Calculated properties

## orthorhombic SrPbO$_3$ (space group #62)
r²SCAN results
electronic permittivity by r2SCAN: 5.63

## P$_2$O$_5$ (space group #5)
r²SCAN results
electronic permittivity by r2SCAN: 2.52

## K$_2$Ta$_3$Br$_9$ (space group #12)
r²SCAN results
electronic permittivity by r2SCAN: 3.95

## tetragonal LiYO$_2$
r²SCAN results
electronic permittivity by r2SCAN: 3.53

## double perovskite Ba$_2$MgMoO$_6$
r²SCAN results
electronic permittivity by r2SCAN: 4.53

## Ba3BiAs (space group Pnma)
r²SCAN results
electronic permittivity by r2SCAN: 8.02

## BaCu$_2$S$_2$ (space group #139)
r²SCAN results
electronic permittivity by r2SCAN: 8.48

## spinel ZnSc$_2$S$_4$
r²SCAN results
electronic permittivity by r2SCAN: 6.79

## RbYO$_2$ (space group #166)
r²SCAN results
electronic permittivity by r2SCAN: 3.44

## AlPO$_4$ (space group #84)
r²SCAN results
electronic permittivity by r2SCAN: 2.12
experiment: AlPO4 (P3221): electronic permittivity 2.32 (in the basal plane, optical value quoted from Weber's handbook)

## KCN (space group P4/mmm)
r²SCAN results
electronic permittivity by r2SCAN: 2.67

## Si$_6$B$_7$P$_7$H$_{36}$ (space group #3)
r²SCAN results
electronic permittivity by r2SCAN: 1.96

## Ca3N2 (space group R-3c)
r²SCAN results
electronic permittivity by r2SCAN: 6.01

## Ba2Sr3(BO3)3Cl (space group C2221)
r²SCAN results
electronic permittivity by r2SCAN: 3.00

## AlVO$_4$ (space group #63)
r²SCAN results
electronic permittivity by r2SCAN: 3.85

## Lu2B4O9 (space group P-1)
r²SCAN results
electronic permittivity by r2SCAN: 3.43

## NaNbO$_3$ (space group #87)
r²SCAN results
electronic permittivity by r2SCAN: 3.03

## NbPO$_5$ (space group #84)
r²SCAN results
electronic permittivity by r2SCAN: 4.64

## GaTe$_3$Cl$_4$ (space group #1)
r²SCAN results
electronic permittivity by r2SCAN: 4.26

## SrCO$_3$ (space group #189)
r²SCAN results
electronic permittivity by r2SCAN: 2.85

## fluorite-type BaCl$_2$
r²SCAN results
electronic permittivity by r2SCAN: 2.80

## Rb3SeS2 (space group Immm)
r²SCAN results
electronic permittivity by r2SCAN: 2.85

## GeS2 (space group C2/c)
r²SCAN results
electronic permittivity by r2SCAN: 6.39